cubic AsS$_{2}$ (space group Pa-3) by r2SCAN+D3(BJ) -> cell volume per atom 18.9 Å³/atom
orthorhombic PbSbSc$_{2}$ (space group Cmcm) by OFR2 -> cell volume per atom 24.8 Å³/atom
tetragonal CoGaNiTa (space group P4/nmm) by PET-OMat-S (machine-learned potential) -> cell volume per atom 13.3 Å³/atom
tetragonal CrFe$_{2}$Ru (space group I4/mmm) by DFT-PBEsol (remark: doubtful) -> cell volume per atom 11.3 Å³/atom
Ti3GaN2 (space group P63/mmc), at 2.5 GPa by DFT-PBEsol -> cell volume per atom 11.4 Å³/atom
C10H6Cl2N4 (space group P-1) by r2SCAN+D3(BJ) -> cell volume per atom 11.4 Å³/atom
monoclinic MgMnMo$_{2}$O$_{8}$ (space group P2), (010)-plane biaxial strain: -0.5% by DFT-PBEsol -> cell volume per atom 10.8 Å³/atom
triclinic C$_{9}$H$_{8}$INO$_{2}$S (space group P-1), external pressure of 1.5 GPa by HSE06+D3(BJ) -> cell volume per atom 10.9 Å³/atom; vs experimental value: C9H8INO2S (P-1) at ambient pressure: volume = 12.69 Å³/atom (298 K, diffraction)
Sr3N2 (space group C2/m), -1.5% uniaxial strain along [100] by DFT-PBEsol -> cell volume per atom 20.8 Å³/atom
tetragonal AsGdHgO (space group P4/nmm) by DFT-PBEsol -> cell volume per atom 18.8 Å³/atom
rhombohedral AuF$_{6}$Rb (space group R-3) by DFT-r2SCAN -> cell volume per atom 15.6 Å³/atom
tetragonal CoGeV (space group P4$_{2}$/mmc) by DFT-PBEsol -> cell volume per atom 13.8 Å³/atom
tetragonal BiNb$_{4}$Pb$_{4}$Sb$_{3}$ (space group I4mm) by PET-OMat-S (machine-learned potential) -> cell volume per atom 24.1 Å³/atom
tetragonal Cu$_{2}$HgS$_{4}$Si (space group I-42m), external pressure of 8 GPa by DFT-HSE06 -> cell volume per atom 17.9 Å³/atom
cubic GaIrRuZn (space group F-43m) by DFT-PBEsol -> cell volume per atom 13.4 Å³/atom
rhombohedral Al$_{5}$In$_{2}$N$_{2}$P$_{5}$ (space group R3m) by DFT-PBEsol -> cell volume per atom 18.7 Å³/atom
orthorhombic LiO$_{3}$Ta (space group Cmmm) by DFT-PBEsol -> cell volume per atom 12.8 Å³/atom; vs experimental value: LiO3Ta (R3c): volume = 10.57 Å³/atom (293 K, diffraction)
orthorhombic CoFe$_{5}$ (space group Amm2), +1.6% [100] uniaxial strain by MEAM (force field) -> cell volume per atom 11.7 Å³/atom
ScAuAl (space group P-62m) by DFT-r2SCAN -> cell volume per atom 18.4 Å³/atom
orthorhombic CrIr$_{3}$Ru$_{2}$ (space group Amm2) by SevenNet-0 (machine-learned potential) -> cell volume per atom 13.8 Å³/atom
hexagonal BaSe$_{3}$Ti (space group P6$_{3}$/mmc), -1% [0001] uniaxial strain by PET-OMAD-S (machine-learned potential) -> cell volume per atom 24.6 Å³/atom
hexagonal Al$_{6}$FeGa$_{2}$ (space group P-62m), parallel spin configuration by BEEF-vdW -> cell volume per atom 15.8 Å³/atom
monoclinic AuPd$_{5}$ (space group C2/m), external pressure of 16 GPa by PET-OMat-S (machine-learned potential) -> cell volume per atom 14.5 Å³/atom
orthorhombic TaV$_{2}$ (space group Cmmm), +0.8% [100] uniaxial strain by PET-OMat-S (machine-learned potential) -> cell volume per atom 15.2 Å³/atom; vs experimental value: unstrained TaV2 (Fd-3m): volume = 15.29 Å³/atom (diffraction)
rhombohedral PS$_{6}$SbSn (space group R3) by DFT-r2SCAN -> cell volume per atom 21.8 Å³/atom
Cd3HgSe2Te2 (space group Amm2) by DFT-r2SCAN -> cell volume per atom 32.1 Å³/atom
In3S4 (space group Fd-3m) by SevenNet-0 (machine-learned potential) -> cell volume per atom 25.3 Å³/atom; vs experimental value: volume = 22.02 Å³/atom (diffraction)
monoclinic Al$_{2}$As$_{8}$Ga$_{5}$In (space group C2) by DFT-HSE06 -> cell volume per atom 23.6 Å³/atom
Ca2Sc3GaB4O14 (space group R3) by DFT-PBEsol -> cell volume per atom 14.8 Å³/atom
rhombohedral CoFe$_{3}$TaZr (space group R3m) by DFT-PBEsol -> cell volume per atom 12.9 Å³/atom
orthorhombic Ag$_{3}$CuRu$_{2}$ (space group Amm2), (001)-plane biaxial strain: +1.5% by DFT-PBEsol -> cell volume per atom 15.0 Å³/atom
hexagonal Al$_{3}$PtTi$_{2}$ (space group P6$_{3}$/mmc), (0001)-plane biaxial strain: +2% by MACE-MPA-0 (machine-learned potential) -> cell volume per atom 16.3 Å³/atom